First-principles data

We ran TASK on Al1 As7 B6 [R3, No. 146] and found that its directional harmonic mean hole mass ⟨1/m_h*⟩⁻¹ is 0.206 m_e.

When ordered Cs0.5Rb0.5CuF3 [I422, No. 97] (P = 6 GPa) is calculated with DFT (PBEsol), the volume per atom is 13.2 Å^3/atom.

We ran optB86b-vdW on Mg1 O3 Zn2 [P3m1, No. 156] (+2.4% [11-20] uniaxial strain, lateral dimensions fixed) and found that its calculated direct gap E_g,dir is 1.212 eV. When Mg1 O3 Zn2 (alloy, P63mc) is measured, the band gap is 3.99 eV (film, optical transmission).

When Al3 Pt2 [P-3m1, No. 164] (+2% [11-20] uniaxial strain) is calculated with DFT (PBEsol), the volume per atom is 16.0 Å^3/atom.